DFT results

| crystal | space group | system | functional | remark | result | experiment |
|---|---|---|---|---|---|---|
| stishovite (SiO2) | P42/mnm | +3% uniaxial strain along [110] | CHGNet 0.3.0 (machine-learned potential) | - | energy relative to the unstrained structure 9.513 meV per atom; uniaxial stress (tension positive) 12.92 GPa | - |
| Zn2MgO3 | P3m1, No. 156 | - | PBE0@PBE | - | theoretical minimum direct band gap 3.868 eV | Zn2MgO3 (alloy, P63mc): band gap = 3.99 eV (film, optical transmission) |
| PbSi3C2Ge2 | R3m, No. 160 | - | PBEsol | doubtful | density of states within about 0.2 eV of the Fermi energy 0.222 states/eV per atom | - |
| InSbS3 | - | atomically thin sheet | rSCAN | doubtful | valence band maximum below the vacuum level 6.57 eV | - |
| ScSbSeTe2 | - | atomically thin sheet, uniaxial Δa/a_0 = +0.5%, with a the shortest lattice vector | PET-MAD-S 1.6+D3(BJ) (machine-learned potential) | - | energy relative to the unstrained structure 0.133 meV per atom; 2D uniaxial stress σ (positive in tension) 0.310 N/m | - |
| MoHgNSb | P3m1, No. 156 | - | PBE | - | atomic volume 29.4 Å³/atom | - |
| BiCu4As3S4 | Pm, No. 6 | (001) in-plane biaxial strain of +1.6% | PBEsol | - | energy relative to the unstrained structure 3.417 meV per atom; ⟨σ_∥⟩ (tension positive) 1.749 GPa | - |
| ZnMgO2 | P4/mmm, No. 123 | -4.5% axial strain in the [100] direction | PBE+D3 | - | atomic volume 9.6 Å³/atom | - |
| In3AlGa2P6 | P31m | -2% biaxial strain in the (0001) plane | PBEsol | - | atomic volume 22.1 Å³/atom | - |
| SnGe2O6 | C222 | - | PBEsol | - | E_form -1.46 eV/atom | - |
| Ba4FeNiO8 | Pc | +2.25% biaxial strain in the (001) plane | PBE | - | atomic volume 17.5 Å³/atom | - |
| Mn2CoNi | Fm-3m | at 6 GPa | PBEsol | - | maximum local spin moment 3.097 μB | - |
| rutile-type NiF2 | - | (001) in-plane biaxial strain of +3% | r2SCAN | doubtful | theoretical band-gap energy 0.00 eV | unstrained NiF2 (P42/mnm): band gap = 9.0 eV |
| Au | - | - | r2SCAN | - | density of states within about 0.2 eV of the Fermi energy 0.270 states/eV per atom; avg. Fermi velocity v_F 14.26 10⁵ m/s; modulus of rigidity (Hill average) 18.34 GPa; Hill Young's modulus E_H 52.92 GPa; elastic constant C11 168.7 GPa; elastic constant C12 147.1 GPa | shear modulus = 27 GPa, Young's modulus = 78 GPa (fcc), C11 = 186 GPa (fcc), C12 = 157 GPa (single crystal, 298 K, adiabatic) |
| WMoS3Se | Pm | - | LAK | doubtful: it includes the strain energy of another functional's geometry | E_form -0.80 eV/atom | - |
| Si8C7Ge | Pm | -2.4% uniaxial strain along [001] | r2SCAN | - | atomic volume 11.2 Å³/atom | - |
| TiCaAsBr | Pmm2, No. 25 | - | PBEsol | - | density of states within about 0.2 eV of the Fermi energy 0.890 states/eV per atom; avg. Fermi velocity v_F 2.609 10⁵ m/s; spin polarization near the Fermi level 72.27 %; maximum local spin moment 1.354 μB | - |
| Zn5Mg2O7 | R3m, No. 160 | - | PET-OMAD-S+D3(BJ) (machine-learned potential) | - | atomic volume 11.6 Å³/atom | - |
| ReMoTi2SeS7 | - | atomically thin sheet | r2SCAN | doubtful | WF 5.94 eV | - |
| SnRb4O4 | P-1, No. 2 | +2% axial strain in the [100] direction | WC | - | theoretical band-gap energy 2.25 eV | - |
| TiHf2N2O | I4/mmm, No. 139 | - | PBEsol | - | atomic volume 10.9 Å³/atom | - |
| Li6LaYAs4 | P2/m | - | PBE | doubtful | electron effective mass 0.27 m_0 | - |
| TiSiC2 | R3m | - | r2SCAN | - | electron effective mass 0.71 m_0 | - |
| PdNiGe | P3m1 | - | MACE-MPA-0 (machine-learned potential) | - | lowest Γ-point phonon frequency excluding acoustic modes (imaginary reported as negative) 84.26 cm^-1 | - |
| HfZr | P-6m2 | - | r2SCAN | - | a 3.218 Å; length of lattice vector c 5.096 Å; density ρ 9.802 g/cm³; avg. NN distance r_NN 3.153 Å; shortest center-to-vertex distance in the Zr coordination polyhedron 3.153 Å; maximum first-shell Zr–neighbour separation r_max 3.218 Å | - |
| AgAl | Pmmn | - | RPBE | - | atomic volume 17.3 Å³/atom | AgAl (R-3m): volume = 17.18 Å³/atom (diffraction) |
| Ti2NbHfSi4 | Pmmm, No. 47 | at 10 GPa | PET-MAD-S 1.6 (machine-learned potential) | - | atomic volume 14.5 Å³/atom | - |
| V2PbO6 | C2/m, No. 12 | (001) in-plane biaxial strain of +0.5% | HSE06 | - | theoretical band-gap energy 3.31 eV | unstrained V2PbO6 (Pnma): band gap = 2.6 eV |
| fcc Fe | Fm-3m | - | revPBE | not the ground state | maximum local spin moment 1.358 μB | ordered moment = 0.7 μB (γ, for Fe, neutron diffraction) |
| SnZrSi2O8 | Immm, No. 71 | (001) in-plane biaxial strain of -3% | PBEsol | - | maximum first-shell Zr–neighbour separation r_max 2.099 Å; perpendicular strain ε_⊥ along the (001) normal 0.616 % | - |
| rock-salt VC | Fm-3m, No. 225 | - | PBEsol | without LO-TO splitting | highest optical phonon frequency at Γ 576 cm^-1 | - |
| IrAgCuAl9 | P4mm | +2.25% biaxial strain in the (001) plane | PBEsol+SOC | - | density of states within about 0.4 eV of the Fermi energy 0.354 states/eV per atom | - |